Computed values

Crystal & Symmetry & Case & lab value & Theory & Remark & Net magnetic moment [μB per atom] \\
\hline
Fe$_3$Rh$_2$PdNi$_6$ & No. 25 & - & - & HSE06 & - & 1.43 \\
CdI2-type iron(II) bromide & - & uud spin arrangement & FeBr2 (P-3m1): saturation moment per atom = 1.416 μB (in a saturating field, 4.2 K, magnetization above the metamagnetic transition at 3.15 T) & LDA & - & 0.42 \\
BaVO3 & Pm-3m & - & - & mBEEF & - & 0.20 \\
TiMnFe$_4$ & No. 216 & sheared by +2.25% between the [001] and [110] axes & - & PBEsol & - & 1.60 \\
TaCr2BC & Pmc21 & on the lattice of TaMo2BC & - & r²SCAN & - & 0.61 \\
Pt$_5$NiCu$_4$ & No. 123 & - & - & r²SCAN & - & 0.20 \\
MnCoGe & I4mm & - & MnCoGe (Pnma): saturation moment per atom = 1.387 μB (polycrystal, 5 K, SQUID magnetometry) & HISS & doubtful: it relaxed to a cell whose proportions differ from the given one's by over 8% & 2.00 \\
La3CeCu2O8 & Amm2 & at 6 GPa & - & HSE06 & - & 0.01 \\
LiLa$_2$FeO$_6$ & No. 148 & [0001] axis strained uniaxially by +1.5% & - & LDA+U & not the ground state & 0.30 \\
MnFe6Pt & Pmm2 & - & - & BEEF-vdW & - & 2.37 \\
Co$_7$AgCuSn$_3$ & No. 44 & - & - & PBEsol & - & 0.67 \\
LaGd$_3$Cd$_{12}$ & No. 187 & - & - & r²SCAN & - & 1.40 \\
Au$_2$Co$_2$TeO$_6$ & No. 12 & (010) biaxial strain, ε = +1.5% & - & OFR2 & - & 0.55 \\
MgV$_3$N & No. 221 & - & - & HSE06 & - & 0.83 \\
Na$_2$HgMnCl$_6$ & No. 146 & ferromagnetic (0001) planes stacked antiferromagnetically & - & HSE06 & - & 0.00 \\
AlMn & No. 123 & (001) biaxial strain, ε = -1.2% & - & r²SCAN & not the ground state & 0.00 \\
Mn$_8$Cr & No. 139 & - & - & MS1 & doubtful & 0.55 \\
Mn$_8$Co$_{10}$NiPd & No. 139 & at a pressure of 7.5 GPa & - & mBEEF & - & 1.84 \\
MnZrO3 & R3c & - & - & MS2 & - & 0.00 \\
zircon-type gadolinium vanadate & - & uniaxial ε_[001] = -2.4%, ε$_⊥$ = 0 & - & HSE06 & - & 1.17 \\
Cs2CrBr6 & Fm-3m & +2% uniaxial strain along [110] & - & PBEsol & - & 0.23 \\
SrAu$_3$Ni$_2$ & No. 191 & - & - & MS1 & - & 0.10 \\
GdCdAsO & No. 129 & (001) biaxial strain, ε = -1.6% & - & PBEsol & - & 1.75 \\
AgFe$_2$GaTe$_4$ & No. 42 & - & - & r²SCAN & not the ground state & 0.96 \\